Computed values

Q: What does DFT (r2SCAN) give for thallium magnesium trifluoride (space group Pm-3m)?
A: The ρ$_{calc}$ is 6.98 g/cm^3, the E$_{compound}$ − E$_{competing}$ phases is -1 meV per atom and the cohesive energy of the solid is 4.36 eV/atom.

Q: What does r²SCAN+rVV10 give for Na2ZrS3 (space group C2/m)?
A: The formation energy from the elements is -1.72 eV/atom.

Q: What does DFT (r2SCAN) give for lanthanum yttrium titanium oxide (La$_3$YTi$_4$O$_{14}$) (space group R-3m)?
A: The rigidity modulus is 98 GPa and the Young modulus is 251 GPa.

Q: What does DFT (r2SCAN) give for intermetallic Ni$_4$Cu$_3$ (space group I4/mmm)?
A: The rigidity modulus is 82 GPa and the Young modulus is 215 GPa.

Task: estimate the DFT (r2SCAN) result for B2 ScIr(211) surface.
Answer: vacuum work function 3.49 eV

Q: What does DFT (r2SCAN) give for Zr$_6$CN (space group P-31c)?
A: The net magnetic moment μ is 0.00 μB per atom.

Task: estimate the DFT (r2SCAN) result for rock salt yttrium monoantimonide.
Answer: ρ$_{calc}$ 5.85 g/cm^3, E$_{compound}$ − E$_{competing}$ phases -307 meV per atom, cohesive energy of the solid 4.73 eV/atom and density of states at the Fermi level 0.11 per eV per atom
As measured, it has a density of 5.97 g/cm³ (cubic) and a cohesive energy of 911 kJ/mol (heats of formation).

Task: estimate the DFT (r2SCAN) result for LiY$_{18}$Cu$_5$Si$_6$S$_{42}$(01-12) surface (space group R3) (remark: perhaps lowered by a distortion).
Answer: surface energy σ 0.74 J/m^2

Q: What does r²SCAN+rVV10, against HSE06's band edges give for hydrogen at an interstitial site ($\mathrm{H_{i}}$) in rhombohedral arsenic(III) telluride (remark: relaxed again to a volume 9% larger than its try's)?
A: The depth of the defect's deepest level from the nearer band edge is 0.13 eV, the E$_C$ − E$_D$ is 0.13 eV, the defect acceptor level above the valence band edge is 0.39 eV and the formation energy of interstitial H⁺ with the Fermi level at the valence band maximum is 1.17 eV.

Task: estimate the DFT (r2SCAN) result for intermetallic Ti$_5$Sn$_3$(0001) surface (space group P6$_3$/mcm) (remark: on (0001), next to Ti).
Answer: r2SCAN activation energy for dissociation of adsorbed H$_2$O 0.41 eV, dissociative chemisorption energy of H$_2$O with fragments on neighbouring sites at the r²SCAN level -3.31 eV and E$_{TS}$ for H$_2$O dissociation in r2SCAN -0.586 eV

Q: What does DFT (r2SCAN) give for Hf20V20C29O (space group C2/m) (no spin)?
A: The volume is 12.1 Å3/atom.

Q: What does DFT (r2SCAN) give for the (20-21) surface of Sr3FeN3 (space group P63/m)?
A: The surface energy σ is 0.84 J/m^2.

Q: What does r²SCAN+rVV10 give for barium zinc oxide (BaZn$_2$O$_3$) (space group Cmc2$_1$)?
A: The K$_0$ is 103 GPa.

Q: What does DFT (r2SCAN) give for strontium gallium oxide (Sr$_3$Ga$_2$O$_6$) (space group P2$_1$)?
A: The volume is 16.2 Å3/atom.

Task: estimate the DFT (r2SCAN) result for zirconium digermanide(021) surface (space group Cmcm).
Answer: r2SCAN-calculated oxygen adsorption energy ΔE_O -1.007 eV

Task: estimate the DFT (r2SCAN) result for SrB$_2$S$_4$ (space group R-3).
Answer: volume 22.6 Å3/atom
In the lab, SrB2S4 (R-3) shows a volume of 21.93 Å³/atom (diffraction).

Q: What does DFT (r2SCAN) give for sulfur at an interstitial site ($\mathrm{S_{i}}$) in vanadium gallium carbide (V$_3$Ga$_2$C) (space group P4$_1$32)?
A: The difference in total cell magnetic moment (with minus without one interstitial S atom) is 0.00 μ_B.

Q: What does r²SCAN+rVV10 give for calcium magnesium dioxide(010) surface (space group Pmmn)?
A: The surface energy σ is 0.92 J/m^2.

Q: What does DFT (r2SCAN) give for zinc blende GeSi?
A: The formation energy from the elements is 0.01 eV/atom.

Task: estimate the DFT (r2SCAN) result for iron cobalt silicide (Fe$_3$Co$_4$Si) (space group R-3m).
Answer: volume 11.2 Å3/atom

Q: What does band alignment in G0W0 (on r²SCAN's bands) give for SbB$_3$O$_6$(20-1) surface (space group C2)?
A: The E$_{vac}$ − E$_{VBM}$ (G0W0, lowest-energy surface) is 9.41 eV and the depth of the G0W0 quasiparticle conduction band edge below the vacuum level is 2.97 eV.

Task: estimate the hybrid DFT (HSE06) result for Al4C2SeS (space group I-4).
Answer: computed smallest direct gap 2.28 eV and computed E$_{gap}$ with SO coupling 2.24 eV

Task: estimate the hybrid DFT (HSE06) result for Ca$_2$Ge$_3$O$_8$ (space group R-3m).
Answer: net magnetic moment μ 0.00 μB per atom

Q: What does DFT (r2SCAN) give for scandium cobalt silicide (Sc$_3$Co$_2$Si$_3$) (space group Cmcm)?
A: The computed bandgap is 0.00 eV.